First-principles data

1. PdSe2 (Pa-3), Co substituting for Pd, 12.5% Co: rev-vdW-DF2 lattice constant a 6.172 Å, mean distance from the doped site to its 6 nearest neighbours 2.421 Å, change in volume per atom -2.608 %
2. barium metavanadate (C2/m, No. 12): GGA-PBEsol lattice constant a 11.75 Å, lattice constant b 3.731 Å, lattice constant c 7.453 Å, density 3.461 g/cm³, mean distance to the nearest neighbour 1.813 Å, β of the conventional cell 100.0 °
3. AgHgSI (P2<sub>1</sub>2<sub>1</sub>2<sub>1</sub>, No. 19), tellurium-for-iodine substitution (Te<sub>I</sub>), site fraction 1/8: r²SCAN lattice constant a 7.184 Å, lattice constant b 7.639 Å, lattice constant c 8.649 Å, mean distance from the doped site to its 2 nearest neighbours 2.727 Å, change in volume per atom -1.302 %
4. Nb<sub>3</sub>Au<sub>2</sub> (I4/mmm, No. 139): GGA-PBEsol lattice constant a 3.372 Å, lattice constant c 15.18 Å; vs observed: a = 3.38, c = 15.18 Å (diffraction)
5. magnesium orthovanadate (R-3m, No. 166): HSE lattice constant a 5.997 Å, lattice constant c 13.70 Å, density 3.534 g/cm³, mean distance to the nearest neighbour 1.782 Å, shortest distance between two atoms 1.683 Å; vs observed: Mg3V2O8 (orthorhombic, Cmce): density 3.473 g/cm³ (calculated from unit cell, X-ray)
6. paramontroseite VO2 (Pnma), Bi substituting for V, 1 in 8: r²SCAN lattice constant a 10.02 Å, lattice constant b 2.902 Å, lattice constant c 4.953 Å, mean distance from the doped site to its 6 nearest neighbours 2.345 Å, change in volume per atom 11.71 %
7. Nb<sub>2</sub>TiMoC<sub>4</sub> (I-4m2, No. 119): r²SCAN lattice constant a 4.416 Å, lattice constant c 8.809 Å
8. Sn<sub>2</sub>As<sub>2</sub>Te<sub>5</sub> (P-3m1, No. 164), chlorine-for-tellurium substitution (Cl<sub>Te</sub>) (next to 3 As and 3 Sn), site fraction 1/20: r2SCAN+rVV10 lattice constant a 4.243 Å, lattice constant c 17.12 Å, mean distance from the doped site to its 6 nearest neighbours 3.102 Å, change in volume per atom -0.134 %
9. Ca2TiRh4As3 (P-4m2), P substituting for As (4-fold site), 1 in 9: r²SCAN lattice constant a 4.041 Å, lattice constant c 10.74 Å, mean distance from the doped site to its 4 nearest neighbours 2.431 Å, change in volume per atom -0.733 %
10. Pt<sub>2</sub>In<sub>3</sub> (P-3m1, No. 164): r²SCAN lattice constant a 4.565 Å, lattice constant c 5.575 Å; vs observed: a = 4.53, c = 5.51 Å (D5_13)
11. MAX-phase niobium gallium carbide, zirconium-for-niobium substitution (Zr<sub>Nb</sub>), site fraction 1/16: r²SCAN lattice constant a 3.147 Å, lattice constant c 13.60 Å, mean distance from the doped site to its 3 nearest neighbours 2.265 Å, change in volume per atom 0.918 %
12. Sn5Ge4Si7 (Pm), Al substituting for Ge (site 2 of 4), 12.5% Al: r²SCAN lattice constant a 7.171 Å, lattice constant b 4.067 Å, lattice constant c 13.75 Å, mean distance from the doped site to its 4 nearest neighbours 2.507 Å, change in volume per atom -0.026 %
13. K<sub>2</sub>GeSe<sub>3</sub> (P-1, No. 2), silver-for-potassium substitution (Ag<sub>K</sub>) (site 1 of 2), site fraction 1/12: r²SCAN lattice constant a 6.834 Å, lattice constant b 7.387 Å, lattice constant c 8.606 Å, mean distance from the doped site to its 6 nearest neighbours 3.046 Å, change in volume per atom -1.247 %
14. LaZnSbS (R-3m, No. 166), tellurium-for-antimony substitution (Te<sub>Sb</sub>), site fraction 1/8: r²SCAN lattice constant a 4.643 Å, lattice constant c 34.90 Å, mean distance from the doped site to its 4 nearest neighbours 2.946 Å, change in volume per atom 0.547 %
15. B20 MnSi (P213): GGA-PBEsol lattice constant a 4.472 Å, density 6.168 g/cm³, mean distance to the nearest neighbour 2.260 Å, shortest distance between two atoms 2.260 Å; vs observed: a = 4.56 Å, density 5.9 g/cm³ (288 K)
16. Hf<sub>2</sub>Ge (I4/mcm, No. 140), palladium-for-germanium substitution (Pd<sub>Ge</sub>), Pd doping level: 25%: r²SCAN lattice constant a 6.609 Å, lattice constant c 5.315 Å, mean distance from the doped site to its 10 nearest neighbours 2.811 Å, change in volume per atom 0.799 %